First-principles data

tetragonal Sr2HfZrO6 in I4/m, (001) biaxial strain, ε∥ = +1.6%, ε⊥ = 0 by PBEsol -> electron effective mass 0.64 m₀
hexagonal RbInSiO4 in P63 by MACE-MPA-0 (machine-learned potential) -> V/N 18.0 Å3/atom
orthorhombic Cu4In3Sn in Pmm2, uniaxial strain ε = +2.4% along [001] by r2SCAN -> N(E) within ~0.2 eV of EF 0.291 states/eV per atom, uniaxial stress (tension positive) 2.647 GPa
orthorhombic SnGe2O6 in C222, pressurized to 4 GPa by PBE (remark: doubtful) -> hole conductivity effective mass (directional harmonic mean) 3.330 m₀
orthorhombic RuNbO4 in Cmmm by revPBE -> net magnetic moment μ 0.06 μB/atom
tetragonal MgGaAlSe4 in I-4 by SevenNet-0 (machine-learned potential) -> bulk modulus B0 34 GPa
tetragonal CaSrZr2O6 in P4/mmm by HSE06@PBE -> theoretical E_gap 5.23 eV
orthorhombic Sn2SiGeO8 in Pmmm, uniaxial strain ε = +0.5% along [100] by r2SCAN -> hole conductivity effective mass (directional harmonic mean) 1.731 m₀, strain energy Es 0.256 meV/atom, uniaxial stress (tension positive) 1.828 GPa
hexagonal CoAg in P-6m2, uniaxial strain ε = -1.2% along [1-100] by PBEsol -> V/N 13.7 Å3/atom
ZrTiSe4 in P21 by r²SCANh -> theoretical minimum vertical band gap 1.130 eV
trigonal AlCoNi in P3m1 by MACE-MPA-0 (machine-learned potential) (remark: without LO-TO splitting) -> highest phonon wavenumber at q = 0 (without LO–TO splitting) 332 cm⁻¹
orthorhombic ordered Sn0.5Si0.5O2 in Pmmm by PBEsol -> V/N 10.1 Å3/atom
monoclinic Ge3C in P2/m, ε_biax = -1.2% in the (001) plane by PBE -> V/N 18.0 Å3/atom
Nb2CAs MAX phase, ε_biax = -2.4% in the (0001) plane by PBEsol -> N(E) within ~0.2 eV of EF 0.381 states/eV per atom, strain energy Es 14.82 meV/atom, mean in-plane stress σ∥ (positive = tensile) -6.956 GPa
Ga4P3As in Amm2 by optB88-vdW -> enthalpy of formation -0.39 eV per atom
trigonal Ga2CS in P3m1, in the Al2CS lattice by LDA -> nearest-neighbor distance averaged over all atoms 2.034 Å, average distance from the Ga site to its first coordination shell 1.981 Å
MoV2 in Fd-3m by r2SCAN -> Voigt-Reuss-Hill Poisson ratio ν_VRH 0.340, speed of sound (longitudinal, polycrystalline) 6.566 km s⁻¹, speed of sound (shear waves, polycrystal) 3.235 km s⁻¹, ΘD (elastic) 447.0 K
hexagonal GaTe by PET-OMat-S (machine-learned potential) (remark: doubtful: it includes the strain energy of another functional's geometry) -> enthalpy of formation -0.35 eV per atom [expt.: GaTe (C2/m): formation enthalpy -78 kJ/mol, or -0.40421 eV/atom (298 K, calorimetry)]
YAlO3 in R-3c, started as R-3c by optB88-vdW -> enthalpy of formation -3.69 eV per atom [expt.: YAlO3 (perovskite, Pnma): formation enthalpy -1813.4 kJ/mol (298 K)]
hexagonal GdCuPb in P63/mmc by PBE -> maximum spin magnetic moment on a single atom 6.797 μ_B
trigonal ordered Ge0.25Si0.75 in P3m1, (10-10) biaxial strain, ε∥ = +2%, ε⊥ = 0 by LDA (remark: without LO-TO splitting) -> highest phonon wavenumber at q = 0 (without LO–TO splitting) 484 cm⁻¹ [expt.: Ge0.25Si0.75 (diamond-type random alloy, Fd-3m): highest zone-centre phonon 502 cm⁻¹ (film, 300 K, Raman scattering)]
WMoSeTe3 in P3m1 by rev-vdW-DF2 -> V/N 24.1 Å3/atom
AgAlOSe in Pmm2 by r²SCAN+D3(BJ) -> theoretical E_gap 0.00 eV
monoclinic NaBO2 in P21/c by SevenNet-0 (machine-learned potential) (remark: without LO-TO splitting) -> highest phonon wavenumber at q = 0 (without LO–TO splitting) 1416 cm⁻¹